Calculated properties

We ran hybrid DFT (HSE06) on a free-standing 2D crystal of bismuth(III) chloride and found that its theoretical minimum direct band gap is 4.319 eV. When ordered PbS0.5Se0.5 [P-4m2] is calculated with DFT-PBE, the theoretical minimum direct band gap is 0.905 eV. In the lab, PbS0.5Se0.5 (alloy, Fm-3m) shows a band gap of 0.33 eV (300 K).